Simulation summary

We ran PBEsol on CoRu (R-3m) (on the lattice of CoFe) and found that its calculated bandgap energy is 0.00 eV.
When ordered Hf<sub>0.75</sub>Zr<sub>0.25</sub>Se<sub>2</sub> (C2/m) is calculated with r2SCAN, the calculated bandgap energy is 0.00 eV.
When zeta-FeZn<sub>13</sub> is calculated with PW91, the N(E) within ~0.4 eV of E<sub>F</sub> is 0.291 states/eV per atom.
We ran PBEsol on AgAsSe<sub>2</sub> (R-3m) (pressure: 1.5 GPa) and found that its N(E) within ~0.2 eV of E<sub>F</sub> is 0.165 states/eV per atom and its mean carrier speed at the Fermi energy is 5.270 10⁵ m/s.
We ran optB88-vdW on BiCaScSe<sub>2</sub>Te<sub>2</sub> (P2/m) (lattice fixed to that of CaYScTe<sub>2</sub>Se<sub>2</sub>) (remark: doubtful) and found that its m<sub>e</sub>* is 0.46 mₑ.
When LaTe (P63mc) is calculated with PBEsol (remark: doubtful: it relaxed to a cell whose proportions differ from the given one's by over 8%), the N(E) within ~0.2 eV of E<sub>F</sub> is 1.722 states/eV per atom, the mean carrier speed at the Fermi energy is 1.794 10⁵ m/s and the E − E<sub>rocksalt</sub> is 666.2 meV per atom.
We ran rev-vdW-DF2 on AsAuClTl (P3m1) (pressure: 3 GPa) and found that its length of lattice vector a is 4.246 Å, its c-axis lattice parameter is 7.092 Å, its density ρ is 7.675 g cm⁻³, its average nearest-neighbour interatomic distance is 2.651 Å, its smallest first-neighbour distance of chlorine is 2.843 Å and its d<sub>max</sub> from Cl to its first coordination shell is 2.843 Å.
We ran PET-OMAD-S (machine-learned potential) on AlLaO<sub>6</sub>SnTi (F-43m) (ε_[001] = -3.6%, uniaxial) and found that its strain energy is 12.38 meV per atom and its tension-positive uniaxial stress is -9.700 GPa.
When cubic AlCs<sub>3</sub>F<sub>6</sub> (Fm-3m) (+2% uniaxial deformation along [111], cell otherwise fixed) is calculated with PBEsol, the static ε<sub>r</sub> is 14.0.
We ran PBE on CoMn<sub>2</sub>Pd (P4/mmm) and found that its volume per atom is 13.5 Å3/atom.
When B<sub>2</sub>NP (P-6m2) is calculated with LDA+SOC, the formation energy is 0.09 eV atom⁻¹.
When AgAlCu<sub>2</sub> (P3m1) (lattice fixed to that of AgCu<sub>2</sub>Sn) is calculated with PBEsol (remark: doubtful), the N(E) within ~0.4 eV of E<sub>F</sub> is 0.280 states/eV per atom.
When NaNbO<sub>3</sub> (R3m) is calculated with PBEsol, the volume per atom is 12.3 Å3/atom. Experiment gives NaNbO3 (Pbcm) a volume of 11.88 Å³/atom (diffraction).
We ran GFN1-xTB (tight binding) on ordered InP<sub>0.5</sub>As<sub>0.5</sub> (P-4m2) (ε_[001] = +2.25%, uniaxial) and found that its strain energy is 1.661 meV per atom and its tension-positive uniaxial stress is 0.878 GPa.
We ran MACE-MPA-0 (machine-learned potential) on ordered W<sub>0.75</sub>Mo<sub>0.25</sub>Si<sub>2</sub> (C2/m) (ε_[010] = -1.5%, uniaxial) and found that its volume per atom is 13.4 Å3/atom.
When GeNV<sub>3</sub> (Cmcm) (pressure: 7.5 GPa) is calculated with LDA, the N(E) within ~0.2 eV of E<sub>F</sub> is 0.735 states/eV per atom.
We ran PET-OMat-S (machine-learned potential) on CSi (P-6m2) and found that its volume per atom is 11.1 Å3/atom. Measurements on CSi (R3m) find a volume of 10.33 Å³/atom (diffraction).
When LiNiGa (P-62m) is calculated with LDA, the formation energy is -0.32 eV atom⁻¹.
We ran HSE06@PBE on SiO2 (Cc) (at 6 GPa) and found that its calculated bandgap energy is 7.88 eV. Experiment gives SiO2 (quartz, P3121) at ambient pressure a band gap of 9.0 eV (approximate).
We ran PBE on Al<sub>2</sub>InN<sub>3</sub> (Cmc2<sub>1</sub>) (+3% biaxial (001) strain at constant perpendicular cell length) and found that its calculated bandgap energy is 1.74 eV.
We ran PBEsol on HfMo (P-6m2) (remark: doubtful) and found that its mean carrier speed at the Fermi energy is 2.832 10⁵ m/s.
When a two-dimensional crystal of SeTeZr is calculated with HSE06, the calculated bandgap energy is 1.06 eV.
When CoGeMgO<sub>4</sub> (Imma) (ε<sub>biax</sub> = +0.5% in the (010) plane) is calculated with rigid-ion Morse (force field), the volume per atom is 10.6 Å3/atom.
We ran PBE on GeSi2O6 (C2) (+1.5% shear strain between [100] and [010]) and found that its m<sub>e</sub>* is 0.54 mₑ.